Calculated properties

| formula | symmetry | case | theory | remark | result | measured |
|---|---|---|---|---|---|---|
| FeCo3Si2 | C2/m | at 10 GPa | PBEsol+DMFT | - | largest persistent d-electron local moment in the paramagnet 2.062 μB; largest unscreened (instantaneous) d-shell local moment 2.398 μB | - |
| Cs₂SnPbSe₆ | P1, #1 | +2% biaxial strain in the (001) plane | PBEsol | - | orientationally averaged effective hole mass (harmonic average) 1.739 mₑ; strain energy 1.603 meV atom⁻¹; mean in-plane normal stress in the tension-positive convention 0.376 GPa | - |
| Hf₃NbRu₃Co | Amm2, #38 | - | r2SCAN | - | mean atomic volume 16.3 Å^3/atom | - |
| InGa₃N₄ | Pmm2, #25 | - | PBEsol | - | mean atomic volume 12.3 Å^3/atom | - |
| MgAl₂O₄ | R3m, #160 | -1.2% uniaxial strain along [11-20] | HSEsol | - | theoretical lowest direct band-gap energy E_dir 6.733 eV; strain energy 1.250 meV atom⁻¹; uniaxial stress (tension positive) -3.631 GPa | - |
| AgGaSO | P1, #1 | P1 order with 60% unlike pairs | TASK | doubtful: a label or description may not fit the structure that was computed | median photon energy of the optical transitions 7.697 eV | - |
| Zr₄WGe₃ | I4/mcm, #140 | - | PBEsol | - | ΔH_f -0.75 eV per atom | - |
| BeCdHgS3 | Cm | - | TASK | - | orientationally averaged effective hole mass (harmonic average) 0.498 mₑ | - |
| Mg₄Sn₃GeN₈ | P1, #1 | - | HSE06 | - | theoretical lowest direct band-gap energy E_dir 2.655 eV | - |
| Mg2CoCu3O6 | Pm | spins up-up-down | PBEsol | - | average nearest-neighbour interatomic distance 1.938 angstrom | - |
| Ta₂IrAl₃ | P6₃/mmc, #194 | - | PBEsol | - | mean atomic volume 15.1 Å^3/atom | - |
| Pb₂CoTeO₆ | R-3, #148 | - | HSE06 | - | mean atomic volume 12.9 Å^3/atom | Pb2CoTeO6 (Fm-3m): volume = 12.82 Å³/atom (diffraction) |